formula  symmetry  system  theory  remark  formation energy [eV atom⁻¹]  measured
BaZrO3 (barium zirconate)  I4/mcm  -  PBE  -  -3.3  BaZrO3 (Pm-3m): formation enthalpy -3.6886 eV/atom (298 K)
Ga2Al2NP3  Pm  -  PET-MAD-S 1.6 (machine-learned potential)  -  -0.5  -
L12 CdPt3  -  -  SevenNet-l3i5 (machine-learned potential)  -  -0.2  -
TaTi5C4Si2  P3m1  -  r2SCAN  -  -0.9  -
BiSbTa2Se8  -  nanosheet  rev-vdW-DF2  -  -0.3  -
NiAs-type chromium antimonide  P6_3/mmc  -  PBEsol  doubtful: it includes the strain energy of another functional's geometry  0.2  formation enthalpy -6 kJ/mol, or -0.031 eV per atom (give or take 0.028, at 298 K, by direct synthesis calorimetry)
titanium dioxide-II  Pbcn  -  MACE-MPA-0+D3(BJ) (machine-learned potential)  -  -3.2  TiO2 (rutile, P42/mnm): formation enthalpy -218 kcal/mol (298 K)
cobalt nickel silicide (CoNiSi4)  Pmmn  -  PET-OMat-S (machine-learned potential)  -  -0.4  -
titanium palladium silicide (TiPdSi2)  P2_1/m  -  PW91  doubtful: it includes the strain energy of another functional's geometry  -0.5  -
Sn8Sb4BrCl3  R-3m  -  PBE  -  -0.3  -
Ga3P2As  P3m1  -  rSCAN  doubtful: it includes the strain energy of another functional's geometry  -0.5  -
intermetallic AgIn  P-6m2  -  PET-OMat-S (machine-learned potential)  -  0.0  -
InSb2Se4Br  C2/m  -  MACE-MPA-0+D3(BJ) (machine-learned potential)  -  -0.5  -
Al3BN4  P-43m  -  MACE-MPA-0 (machine-learned potential)  -  -1.2  -
Zn3Cd5S4Se2Te2  Cm  -  PBEsol  -  -0.5  -
SbI3Cl3F5  P1  -  LDA  doubtful: it includes the strain energy of another functional's geometry  -1.4  -
Ga2Al2Se3S3  Cm  -  r2SCAN  doubtful: it includes the strain energy of another functional's geometry  -0.8  -
Li4B2O5  C2/c  -  LDA  doubtful: it includes the strain energy of another functional's geometry  -2.6  -
TiGeSi  C2/c  -  PET-OMat-S (machine-learned potential)  -  -0.5  -
Sr6N2BiSb  Fm-3m  -  PET-OMAD-S (machine-learned potential)  -  -1.0  -
Ge4S2SeTe  Pm  -  rVV10  -  -0.3  -
BiSbS3  R3m  nanosheet, 1-layer  PET-OMat-S+D3(BJ) (machine-learned potential)  -  -0.4  -
ordered Zr0.5Hf0.5Cl3  P-31m  -  rVV10  doubtful: it includes the strain energy of another functional's geometry  -1.9  -
cobalt nickel silicide (CoNi3Si4)  Pm  -  PET-OMat-S (machine-learned potential)  -  -0.5  -